Computed values

compound, experiment, functional, cell volume per atom [Å^3/atom]
anti-CdCl2-type cesium oxide, volume = 33.10 Å³/atom (diffraction), PBEsol, 33.9